ZrSe$_3$ (No. 11)
functional: r2SCAN+D3(BJ)
volume: 24 Å3/atom
observed: volume = 23.74 Å³/atom (diffraction)

CaCu5-type LaCu$_5$ (No. 191)
functional: PBE
volume: 16 Å3/atom